First-principles data

HfZrO4 (Pc); DFT (r2SCAN); reciprocal of the direction-averaged inverse hole effective mass 1.828 m_0
Mo4SSeTe6 (Pm), +0.5% uniaxial strain along [010]; r²SCAN+D3(BJ); electron effective mass 0.79 m_0
Cd7Sn (P4/mmm, #123); SCAN (remark: doubtful: it includes the strain energy of another functional's geometry); enthalpy of formation 0.06 eV per atom
Ti2Ru4PtAl3 (R3m, #160), +3% uniaxial strain along [0001], other dimensions held; DFT (LDA); calculated electronic band gap 0.00 eV
8H-ZnS (P63mc, #186), +1.2% biaxial strain in the (0001) plane; DFT (PBEsol); reciprocal of the direction-averaged inverse hole effective mass 0.362 m_0; strain energy 2.421 meV atom⁻¹; average in-plane stress (σ_xx + σ_yy)/2 (tensile > 0) 1.833 GPa; vs measured: unstrained ZnS (wurtzite, P63mc): hole mass 0.6 m_e
Na6SbBi (P-6m2, #187); revPBE (remark: doubtful: it includes the strain energy of another functional's geometry); enthalpy of formation -0.40 eV per atom
W5Si3 (I4/mcm), +2% uniaxial strain along [001]; PET-OMAD-S (machine-learned potential); mean atomic volume 14.3 Å3/atom
CsInTe3 (P21/c); WC (remark: doubtful: it includes the strain energy of another functional's geometry); enthalpy of formation -0.53 eV per atom
InTe (P-6m2, #187); PBE+D3(BJ); mean atomic volume 34.8 Å3/atom; vs measured: InTe (Fm-3m): volume 29.22 Å³/atom (diffraction)
CdI2-type FeCl2; r²SCAN+rVV10; magnetic moment per atom 0.00 μB/atom; vs measured: FeCl2 (R-3m): saturation moment per atom 1.467 μB (single crystal, in a saturating field, 4.2 K, saturation magnetisation above the metamagnetic transition)
FeCoNi2 (Pmm2, #25); DFT (r2SCAN); magnetic moment per atom 1.52 μB/atom
SnF4 (I4/mmm, #139), -1.6% biaxial strain in the (001) plane; rev-vdW-DF2; calculated min. direct gap 3.300 eV